Computed values

When monoclinic ordered Ga₀.₅Al₀.₅As (No. 8) (P3m1 ordering) is calculated with HSE, the computed E_gap is 1.39 eV. When a 2D sheet of VTe₂ (uniaxial strain of +2.25% in the sheet plane, transverse to the shortest primitive vector) is calculated with LDA, the E_vac − EF is 4.94 eV. We ran LAK on orthorhombic YAlO₃ (No. 74) ([001] axis strained uniaxially by -0.75%) and found that its computed direct gap Eg,dir is 5.202 eV. When tetragonal ZnNiPCl (No. 119) (under 6 GPa pressure) is calculated with GGA-PBE, the volumetric strain is -6.319 %. When rhombohedral ordered CoGe₀.₂₅Si₀.₇₅ (No. 146) is calculated with MACE-MPA-0 (machine-learned potential), the average volume per atom is 11.1 Å3/atom. When a 2D sheet of PtSe₂ is calculated with WC, the computed E_gap is 1.40 eV. When tetragonal Pb₂SnTiO₆ (No. 99) is calculated with SevenNet-l3i5 (machine-learned potential), the average volume per atom is 13.8 Å3/atom. We ran vdW-DF-cx on monoclinic GeSi₂N₄ (No. 6) ((001) in-plane biaxial strain of +1%) and found that its computed E_gap is 3.23 eV. We ran GGA-PBE on rhombohedral ZrHfCN (No. 160) and found that its density of states within about 0.2 eV of the Fermi energy is 0.242 states/eV per atom and its average band velocity magnitude at EF is 8.379 10⁵ m/s. When tetragonal MnO₂ (No. 102) (+1% uniaxial deformation along [110], cell otherwise fixed) is calculated with mBJ, the largest atomic spin magnetic moment is 2.521 μ_B. In experiments on unstrained MnO2 (rutile, P42/mnm), the ordered moment is 2.34 μB (for Mn, neutron scattering). When wurtzite AlAs is calculated with PBEsol0, the computed E_gap is 3.04 eV. As measured, AlAs (F-43m) has a band gap of 2.16 eV (approximate). When rhombohedral ordered Sn₀.₂₅Si₀.₇₅ (No. 160) is calculated with HSE06@PBE, the computed E_gap is 0.68 eV. We ran GGA-PBE on rhombohedral LiAgF₂ (No. 166) ([11̄00] axis strained uniaxially by -1%) and found that its average volume per atom is 12.6 Å3/atom. We ran HSE on orthorhombic InBr (No. 63) (cell parameters taken from InI) and found that its computed E_gap is 1.80 eV. Experiment gives unstrained InBr (Cmcm) a band gap of 2.13 eV (single crystal, 2 K, wavelength-modulated absorption). When monoclinic Re₄S₂SeTe₅ (No. 6) is calculated with rev-vdW-DF2, the computed E_gap is 0.00 eV. We ran GGA-PBE on WVO4 (Cmmm) (-0.5% uniaxial strain along [010]) and found that its density of states within about 0.2 eV of the Fermi energy is 0.447 states/eV per atom, its spin polarisation in the vicinity of the Fermi level is 59.04 %, its largest atomic spin magnetic moment is 1.673 μ_B, its E_strained − E_unstrained is 0.402 meV atom⁻¹ and its σ (uniaxial, tension positive) is -1.961 GPa. We ran MS2 on a 2D sheet of CuO (cell parameters taken from SnO) and found that its density of states within about 0.2 eV of the Fermi energy is 0.407 states/eV per atom. When O3-LiNiO₂ is calculated with GGA-PBEsol, the longitudinal acoustic velocity (polycrystalline average) is 6.163 km s⁻¹, the aggregate shear-wave velocity VS is 2.740 km s⁻¹ and the Debye temperature derived from elastic moduli is 455.5 K. We ran CHGNet 0.3.0 (machine-learned potential) on cubic TiPtSi (No. 216) (+1% uniaxial deformation along [001], cell otherwise fixed) and found that its E_strained − E_unstrained is 0.781 meV atom⁻¹ and its σ (uniaxial, tension positive) is 1.749 GPa. We ran WC on rutile NbO2 (P42/mnm) and found that its computed E_gap is 0.00 eV. In experiments on NbO2 (I41/a), the band gap is 0.88 eV. When tetragonal In₂GaAs₃ (No. 119) ((001) in-plane biaxial strain of -3%) is calculated with PBE+D3, the E_strained − E_unstrained is 12.94 meV atom⁻¹ and the mean in-plane stress σ∥ (positive = tensile) is -2.626 GPa. When monoclinic Mg₃Cd₄SeTe₆ (No. 8) (+2% equibiaxial strain in (001), other strain components zero) is calculated with GGA-PBEsol, the average nearest-neighbor distance ⟨dNN⟩ is 2.770 angstrom, the minimum first-shell coordination distance d_min of Cd is 2.682 angstrom and the longest Cd bond length in the first coordination shell is 2.844 angstrom. We ran LDA on LaBiAl2O6 (P42/mcm) (-3% biaxial strain in the (001) plane, other dimensions held) and found that its computed direct gap Eg,dir is 2.882 eV. We ran GGA-PBE on ScAlN2 (C2/m) and found that its mean distance between the aluminum site and the 6 closest atoms is 2.125 angstrom.